Simulation summary

Crystal & Space group & Case & Method & Remark & Result & expt. \\
\hline
monoclinic Sr2GdRuO6 & P2_1/c & - & PBE+U & - & max. atomic spin moment ms 6.840 μB & - \\
CoCuCr4O8 & F-43m & on the lattice of CoCuRh4O8 & GGA-PBEsol & - & ⟨dNN⟩ 1.996 Å; average distance from the Cr site to its 6 nearest neighbors 2.007 Å & - \\
BN & Fm-3m & - & GGA-PBEsol & - & computed minimum direct band gap 5.858 eV & BN (hexagonal (layered), P63/mmc): smallest direct gap = 6.42 eV (film, 300 K, photocurrent excitation spectroscopy) \\
trigonal InGaAlN3 & P3m1 & under uniaxial strain of +2.4% in the [0001] direction & GGA-PBEsol & - & mean ε_trans -0.489 % & - \\
SiSn & R3m & -1% biaxial strain in the (0001) plane & GGA-PBE & - & N(E) within ~0.2 eV of EF 0.111 states/eV per atom; mean in-plane stress σ∥ (positive = tensile) -1.141 GPa & - \\
zinc-blende CuCl & F-43m & +4.5% uniaxial strain along [110] & PET-OMAD-S+D3(BJ) (machine-learned potential) & - & lowest zone-centre optic mode frequency (negative when imaginary) 170.9 cm^-1 & - \\
ZrVTa2Ti2C6 & P3m1 & -3% biaxial strain in the (0001) plane & LDA (VWN) & doubtful: it includes the strain energy of another functional's geometry & energy relative to the unstrained structure 19.17 meV atom⁻¹ & - \\
monoclinic EuScAl8 & C2/m & - & LDA & - & N(E) within ~0.2 eV of EF 0.533 states/eV per atom; spin polarization near EF 15.35 %; max. atomic spin moment ms 6.515 μB & - \\
HgZn4Se4Te & Imm2 & - & GGA-PBE & - & atomic volume 26.1 Å³/atom & - \\
tetragonal Cu10Hg2Sb4S13 & I-42m & +2% equibiaxial strain in (001) & SevenNet-l3i5+D3(BJ) (machine-learned potential) & - & atomic volume 19.4 Å³/atom & - \\
Ge2HfNbO6 & I4mm & at 6 GPa & PET-MAD-S 1.6 (machine-learned potential) & - & atomic volume 13.0 Å³/atom & - \\
orthorhombic GeS & Pnma & +2% uniaxial strain along [001], other dimensions held & rev-vdW-DF2 & - & energy relative to the unstrained structure 0.729 meV atom⁻¹; uniaxial tensile stress (negative in compression) 0.717 GPa & - \\